Simulation summary

Task: estimate the r²SCAN+rVV10 result for orthorhombic SiTeS in Ima2 (temperature: 300).
Answer: lattice thermal conductivity along c at 300 K by the Boltzmann equation in r2SCAN 0.50 W/(m K)

Task: estimate the r²SCAN result for tetragonal Zn<sub>5</sub>Se<sub>4</sub>S in I-4 (temperature: 300, grain: 20).
Answer: lattice thermal conductivity along c at 300 K by the Boltzmann equation in r2SCAN 15.69 W/(m K)

Task: estimate the r²SCAN result for kesterite Ag<sub>2</sub>GeS<sub>4</sub>Zn.
Answer: lattice thermal conductivity along c at 300 K by the Boltzmann equation in r2SCAN 0.66 W/(m K)

Q: What does r²SCAN+rVV10 give for Cd4TeSeS2 in I-4 (temperature: 300)?
A: The lattice thermal conductivity along c at 300 K by the Boltzmann equation in r2SCAN is 3.97 W/(m K).

Task: estimate the r²SCAN result for tetragonal Zn<sub>5</sub>TeSe<sub>4</sub> in I-4 (temperature: 300).
Answer: lattice thermal conductivity along c at 300 K by the Boltzmann equation in r2SCAN 12.05 W/(m K)

Q: What does r²SCAN+rVV10 give for tetragonal HgZn<sub>3</sub>Te<sub>4</sub> in I-42m (temperature: 300)?
A: The lattice thermal conductivity along c at 300 K by the Boltzmann equation in r2SCAN is 2.54 W/(m K).

Q: What does r²SCAN give for tetragonal Zn<sub>2</sub>TeS in I-42d (temperature: 300)?
A: The lattice thermal conductivity along c at 300 K by the Boltzmann equation in r2SCAN is 14.51 W/(m K).

Task: estimate the r²SCAN+rVV10 result for MgCd2Te3 in Cc (temperature: 300).
Answer: lattice thermal conductivity along c at 300 K by the Boltzmann equation in r2SCAN 3.71 W/(m K)

Task: estimate the r²SCAN result for triclinic Hf<sub>3</sub>SnO<sub>8</sub> in P-1 (temperature: 300).
Answer: lattice thermal conductivity along c at 300 K by the Boltzmann equation in r2SCAN 6.91 W/(m K)

Task: estimate the r²SCAN+rVV10 result for zinc-blende InSb in F-43m (temperature: 300).
Answer: lattice thermal conductivity along c at 300 K by the Boltzmann equation in r2SCAN 15.75 W/(m K)
Experimentally, InSb (F-43m) has a thermal conductivity of 0.18 W/(cm K) (300 K).

Q: What does r²SCAN give for orthorhombic Ba<sub>3</sub>In<sub>2</sub>Te<sub>2</sub>S<sub>4</sub> in Imm2 (temperature: 300)?
A: The lattice thermal conductivity along c at 300 K by the Boltzmann equation in r2SCAN is 0.78 W/(m K).

Task: estimate the r²SCAN result for monoclinic Zn<sub>3</sub>Ga<sub>2</sub>Se<sub>6</sub> in C2 (temperature: 300, grain: 20).
Answer: lattice thermal conductivity along c at 300 K by the Boltzmann equation in r2SCAN 7.41 W/(m K)

Task: estimate the r²SCAN result for monoclinic ScGaO<sub>3</sub> in C2/m (temperature: 300).
Answer: lattice thermal conductivity along c at 300 K by the Boltzmann equation in r2SCAN 18.32 W/(m K)

Task: estimate the r²SCAN result for stannite-type CuZn<sub>2</sub>InSe<sub>4</sub>.
Answer: lattice thermal conductivity along c at 300 K by the Boltzmann equation in r2SCAN 8.28 W/(m K)

Q: What does r²SCAN give for cubic Cu<sub>4</sub>ZrTe<sub>4</sub> in P-43m (temperature: 300)?
A: The lattice thermal conductivity along c at 300 K by the Boltzmann equation in r2SCAN is 3.58 W/(m K).

Q: What does r²SCAN give for rhombohedral Lu<sub>6</sub>MoO<sub>12</sub> in R-3 (temperature: 300)?
A: The lattice thermal conductivity along c at 300 K by the Boltzmann equation in r2SCAN is 3.52 W/(m K).

Q: What does r²SCAN+rVV10 give for monoclinic Cd<sub>3</sub>Te<sub>2</sub>Se in Cc (temperature: 300)?
A: The lattice thermal conductivity along c at 300 K by the Boltzmann equation in r2SCAN is 3.60 W/(m K).

Task: estimate the r²SCAN+rVV10 result for CuInTe2 in I-42d (temperature: 300).
Answer: lattice thermal conductivity along c at 300 K by the Boltzmann equation in r2SCAN 8.08 W/(m K)
Experimentally, CuInTe2 (I-42d) has a thermal conductivity of 6.12 W/(m K) (polycrystal, 295 K, laser flash).

Q: What does r²SCAN give for orthorhombic CdZnGe<sub>2</sub>P<sub>4</sub> in P2<sub>1</sub>2<sub>1</sub>2 (temperature: 300)?
A: The lattice thermal conductivity along c at 300 K by the Boltzmann equation in r2SCAN is 14.80 W/(m K) and the rise in the lattice thermal conductivity in r2SCAN at 300 K with one isotope of each element is 4.25 %.

Task: estimate the r²SCAN result for monoclinic Ca<sub>2</sub>Ge<sub>3</sub>O<sub>8</sub> in C2/m (temperature: 300).
Answer: lattice thermal conductivity along c at 300 K by the Boltzmann equation in r2SCAN 9.92 W/(m K)

Q: What does r²SCAN give for tetragonal CuMg<sub>2</sub>GaSe<sub>4</sub> in I-4 (temperature: 300)?
A: The lattice thermal conductivity along c at 300 K by the Boltzmann equation in r2SCAN is 6.30 W/(m K).

Q: What does r²SCAN give for tetragonal CdZn<sub>4</sub>Se<sub>4</sub>S in I-4 (temperature: 300)?
A: The lattice thermal conductivity along c at 300 K by the Boltzmann equation in r2SCAN is 7.06 W/(m K) and the rise in the lattice thermal conductivity in r2SCAN at 300 K with one isotope of each element is 2.12 %.

Task: estimate the r²SCAN result for orthorhombic MgGa<sub>2</sub>SnN<sub>4</sub> in Pmn2<sub>1</sub> (temperature: 300).
Answer: lattice thermal conductivity along c at 300 K by the Boltzmann equation in r2SCAN 62.62 W/(m K)

Task: estimate the r²SCAN+rVV10 result for tetragonal MgHgTe<sub>2</sub> in I-42d (temperature: 300).
Answer: lattice thermal conductivity along c at 300 K by the Boltzmann equation in r2SCAN 0.70 W/(m K) and rise in the lattice thermal conductivity in r2SCAN with dispersion forces at 300 K with one isotope of each element 0.8 %

Q: What does r²SCAN+rVV10 give for orthorhombic MgCdSe<sub>2</sub> in Pna2<sub>1</sub> (temperature: 300)?
A: The lattice thermal conductivity along c at 300 K by the Boltzmann equation in r2SCAN is 4.63 W/(m K).

Q: What does r²SCAN+rVV10 give for tetragonal CuCd<sub>2</sub>GaTe<sub>4</sub> in I-4 (temperature: 300)?
A: The lattice thermal conductivity along c at 300 K by the Boltzmann equation in r2SCAN is 4.23 W/(m K).

Q: What does r²SCAN give for monoclinic SrZnB<sub>2</sub>O<sub>5</sub> in C2?
A: The lattice thermal conductivity along c at 300 K by the Boltzmann equation in r2SCAN is 2.19 W/(m K).

Task: estimate the r²SCAN+rVV10 result for orthorhombic HgZn<sub>2</sub>Te<sub>3</sub> in Imm2 (temperature: 300).
Answer: lattice thermal conductivity along c at 300 K by the Boltzmann equation in r2SCAN 1.97 W/(m K)

Q: What does r²SCAN give for monoclinic Mg<sub>4</sub>ZnSe<sub>5</sub> in P2<sub>1</sub> (temperature: 300)?
A: The lattice thermal conductivity along c at 300 K by the Boltzmann equation in r2SCAN is 11.81 W/(m K).

Task: estimate the r²SCAN result for chalcopyrite Ga<sub>2</sub>AsP (temperature: 300).
Answer: lattice thermal conductivity along c at 300 K by the Boltzmann equation in r2SCAN 40.17 W/(m K) and rise in the lattice thermal conductivity in r2SCAN at 300 K with one isotope of each element 2.55 %
As measured, GaP0.5As0.5 (alloy, F-43m) has a thermal conductivity of 0.14 W/(cm K), or 14 W/(m K) (polycrystal, 273 K, Te-, Se- or Si-doped, n = 2-4e18 cm-3).

Task: estimate the r²SCAN result for ZnInAsTe in I212121 (temperature: 300).
Answer: lattice thermal conductivity along c at 300 K by the Boltzmann equation in r2SCAN 6.38 W/(m K)

Q: What does r²SCAN+rVV10 give for CdZn2Te3 in Imm2 (temperature: 300)?
A: The lattice thermal conductivity along c at 300 K by the Boltzmann equation in r2SCAN is 6.99 W/(m K).